DFT results

1. Sr3GdRhO6 [R-3c]: DFT-r2SCAN net magnetic moment μ 0.64 Bohr magnetons per atom
2. CaMg30MnO32 [P4/mmm]: r2SCAN+U net magnetic moment μ 0.08 Bohr magnetons per atom
3. Fe3NiRh2 [Cmmm]: DFT-r2SCAN net magnetic moment μ 2.08 Bohr magnetons per atom
4. Ti2PdPt3 [Cmmm]: DFT-r2SCAN net magnetic moment μ 0.21 Bohr magnetons per atom
5. Rb3Pa3TiS8 [R-3m]: r2SCAN+rVV10 net magnetic moment μ 0.00 Bohr magnetons per atom
6. Sr2RhIrO8 [P-1]: DFT-r2SCAN net magnetic moment μ 0.00 Bohr magnetons per atom
7. Zr6Mn7 [C2/m]: DFT-r2SCAN net magnetic moment μ 0.53 Bohr magnetons per atom
8. Hf2FeCoIr2Ga2 [P-4m2]: DFT-r2SCAN net magnetic moment μ 0.00 Bohr magnetons per atom
9. BaAsTeO6 [P312]: DFT-r2SCAN net magnetic moment μ 0.08 Bohr magnetons per atom
10. Rb2NaCrO4 [P21]: r2SCAN+U net magnetic moment μ 0.12 Bohr magnetons per atom
11. YCo4B [P6/mmm]: DFT-r2SCAN net magnetic moment μ 0.75 Bohr magnetons per atom [experiment: saturation moment per atom = 0.45 μB (4.2 K, magnetization isotherms up to 9 T)]
12. CrZn12 [I4/mmm]: DFT-r2SCAN net magnetic moment μ 0.25 Bohr magnetons per atom
13. Tl3PuBr8 [C222]: r2SCAN+rVV10 net magnetic moment μ 0.33 Bohr magnetons per atom
14. Ra3EuNb2O9 [P-3m1]: DFT-r2SCAN net magnetic moment μ 0.47 Bohr magnetons per atom
15. VNiIr2 [R-3m]: DFT-r2SCAN net magnetic moment μ 0.06 Bohr magnetons per atom
16. Co3Ni [Pmmn]: DFT-r2SCAN net magnetic moment μ 1.50 Bohr magnetons per atom